DFT results

compound, symmetry, case, functional, remark, result, experiment
WZr2Si2, #127, -, hybrid DFT (HSE06), doubtful: it includes the strain energy of another functional's geometry, E_form -0.8 eV/atom, -
Pt8Rh, #139, -, BLYP, doubtful: it includes the strain energy of another functional's geometry, E_form 0.1 eV/atom, -
C11H15CuCl2N2O2, #1, 2 GPa, r2SCAN+D3(BJ), -, volume 9 A^3/atom, -
SrMg2P2, I4/mmm, -, LMBJ, -, hole effective mass mh* harmonically averaged over directions 0.547 m_e, -
InCuAg2, #156, 16 GPa, SCAN, -, calculated E_gap 0.0 eV, -
PbRhS, #14, -, PET-MAD-S 1.6 (machine-learned potential), -, volume 20 A^3/atom, -
In2Ba2O5, #12, -, vdW-DF2, doubtful, hole effective mass mh* harmonically averaged over directions 1.170 m_e, -
HgIn4P4S, R3m, -, TPSS, -, hole effective mass mh* harmonically averaged over directions 0.141 m_e, -
Zn4CuCaBaGe3, #115, -3% (001) biaxial strain, DFT (PBEsol), -, volume 19 A^3/atom, -
BiSbO4, #65, -, PET-MAD-S 1.6 (machine-learned potential), -, volume 14 A^3/atom, "BiSbO4 (C2/c): volume 12.86 Å³/atom (293 K, diffraction)"
Be2BO3H, #167, -1.5% (0001) biaxial strain, DFT (PBEsol), -, hole effective mass mh* harmonically averaged over directions 1.422 m_e; E(ε) − E(0) 5.837 meV/atom; average in-plane stress (tensile positive) -6.409 GPa, -
GeInGaTe4, -, 2D form, DFT (PBEsol), doubtful, electron work function 5.1 eV, -
Al6Co5Ag, #65, -, PBEsol+SOC, -, N(E) within ~0.4 eV of EF 0.509 states/eV per atom; highest spin moment of any atom 0.470 μB; maximum absolute site-resolved orbital moment m_orb 0.022 μB, -
Pt6Sr2Si, #12, -, MACE-MPA-0 (machine-learned potential), -, volume 19 A^3/atom, -
CuMnLi14O9, #143, +3% (0001) biaxial strain, hybrid DFT (HSE06), -, net magnetic moment μ 0.2 μ_B/atom, -
Y2CAt2, #164, with the lattice vectors of In2CAt2, HSE06+D3(BJ), -, calculated minimum vertical band gap 1.415 eV, -
MnAg3, I4/mmm, -, PBEsol+DMFT, not the ground state, largest long-lived d-shell local moment in the paramagnetic state 3.853 μB; max. instantaneous d moment 3.917 μB, -
Ca4SbSe2Cl, #139, -, DFT (PBEsol), -, elastic stiffness constant C33 86.17 GPa; elastic stiffness constant C44 21.29 GPa; isotropic Poisson ratio (VRH) 0.235; aggregate compressional wave velocity VP 4.677 km/s; polycrystalline transverse sound velocity 2.754 km/s; elastic Debye temperature θD 303.8 K, -
NbTaGe, I4/mmm, -, rSCAN, -, N(E) within ~0.2 eV of EF 0.516 states/eV per atom, -
Ni2USi2, #129, -, DFT (r2SCAN), -, N(E) within ~0.2 eV of EF 0.782 states/eV per atom; DOS spin polarization near EF 30.51 %; highest spin moment of any atom 1.981 μB, -
AlGaCo2Ir2Hf2, #115, -, DFT (PBEsol), -, calculated E_gap 0.0 eV, -
CdZn3S3Te, R3m, -, Stillinger-Weber (force field), -, VRH shear modulus G 32.47 GPa; aggregate Young's modulus Y (VRH) 85.00 GPa; elastic stiffness constant C11 115.4 GPa; elastic stiffness constant C12 48.53 GPa; elastic stiffness constant C13 51.69 GPa; elastic stiffness constant C33 134.4 GPa, -
V2CuScO7, #5, -, PET-OMat-S+D3(BJ) (machine-learned potential), -, volume 13 A^3/atom, -
Al8Mo3Ti, #6, -, PET-MAD-S 1.6 (machine-learned potential), without LO-TO splitting, highest phonon wavenumber at q = 0 (without LO–TO splitting) 408 cm⁻¹, -